When S_Se in In3Se2 in No. 166 (1 of 14 replaced) is calculated with HSE06, the density of electronic states g(E) within roughly 0.4 eV on either side of the Fermi level is 0.198 states/eV per atom. We ran LDA on a sheet of In5GaTeSe5 in Cm (1 layer) (remark: doubtful) and found that its ionization energy is 5.81 eV. When RbNa2SbO4 in No. 121 is calculated with HSE06, the atomic volume is 17.3 Å³/atom. We ran r2SCAN on A15 Nb3Ga in No. 223 and found that its atomic volume is 17.2 Å³/atom. In experiments on it, the volume is 17.21 Å³/atom (diffraction). We ran SevenNet-l3i5 (machine-learned potential) on CsK2AsO4 in No. 121 and found that its lowest zone-center optical phonon frequency (negative if imaginary) is 36.81 cm-1. When In_Al^{0} (site 1 of 4) in InAl3P4 in No. 115 (vs. pure elements, 32 atoms/cell) is calculated with PBEsol, the ΔE_f is 0.80 eV. When Zn_Pt in PtAu3 in No. 25 (1 of 8 replaced) is calculated with r2SCAN+rVV10, the density of electronic states g(E) within roughly 0.4 eV on either side of the Fermi level is 0.359 states/eV per atom. When V_Se^{0} (site 4 of 4) in Sn2PtS2Se4 in No. 156 (vs. pure elements, 36 atoms/cell) is calculated with PET-MAD-S 1.6 (machine-learned potential) (remark: doubtful: it includes the strain energy of another functional's geometry), the ΔE_f is 1.53 eV. When Co substituting for Fe in Ca2FeSbO6 in P21/c (1 in 4) is calculated with HSE06 (remark: not the ground state), the energy of substitution is 1.40 eV. When the (10-10) surface of MgZrSe2 in P63/mmc (9.6 Å film) is calculated with LDA, the workfunction is 4.18 eV. When the (001) surface plane of CuIn4 in No. 125 (5.8 Å thick film) is calculated with PBEsol, the density of electronic states g(E) within roughly 0.2 eV on either side of the Fermi level is 0.463 states/eV per atom. When the (10-11) surface plane of BaFe2H6 in No. 191 (9.2 Å thick film) is calculated with PBEsol, the workfunction is 3.58 eV.